{"formula": "Sr₂BeS₃", "sg": "Pnma", "xc": "HSE06", "volume [Å³ per atom]": 22.1}
{"formula": "YIr₂O₆", "sg": "P3̄1m", "xc": "r²SCAN", "volume [Å³ per atom]": 12.5}
{"formula": "AcSi", "sg": "Cmcm", "xc": "r2SCAN+rVV10", "volume [Å³ per atom]": 28.4}
{"formula": "MnRu₂Ga₃", "sg": "C2", "xc": "r²SCAN", "volume [Å³ per atom]": 14.0}
{"formula": "Ni₁₇Cd₆Sn₃", "sg": "P3̄", "xc": "r²SCAN", "volume [Å³ per atom]": 13.8}
{"formula": "In₄Nb₇Mo₅O₂₄", "sg": "Pm", "xc": "r²SCAN", "volume [Å³ per atom]": 15.1}
{"formula": "TmAgS₂", "sg": "I4₁md", "xc": "r²SCAN", "volume [Å³ per atom]": 21.3}
{"formula": "NaCuSnTe₂", "sg": "Pnma", "xc": "r2SCAN+rVV10", "volume [Å³ per atom]": 27.3}
{"formula": "Hf₁₉C₁₂Te₅", "sg": "P2/m", "xc": "r²SCAN", "volume [Å³ per atom]": 15.9}
{"formula": "MgAlBO₄", "sg": "P2₁", "xc": "r²SCAN", "volume [Å³ per atom]": 8.6, "measured": "MgAlBO4 (Pnma): volume 8.66 Å³/atom (diffraction)"}
{"formula": "PmScO₃", "sg": "Pnma", "xc": "r²SCAN", "volume [Å³ per atom]": 12.8}
{"formula": "V₆TcRh", "sg": "I4/mmm", "xc": "r²SCAN", "volume [Å³ per atom]": 13.3}
{"formula": "YMg5Zn14O(OH)20F19", "sg": "P1", "xc": "r²SCAN", "volume [Å³ per atom]": 9.1}
{"formula": "Nb₄SeS", "sg": "P4mm", "xc": "r²SCAN", "volume [Å³ per atom]": 18.6}
{"formula": "Sc₄In₂O₉", "sg": "P3̄c1", "xc": "r²SCAN", "volume [Å³ per atom]": 12.0}
{"formula": "Tl₂PuO₄", "sg": "Pbam", "xc": "r²SCAN", "volume [Å³ per atom]": 18.2}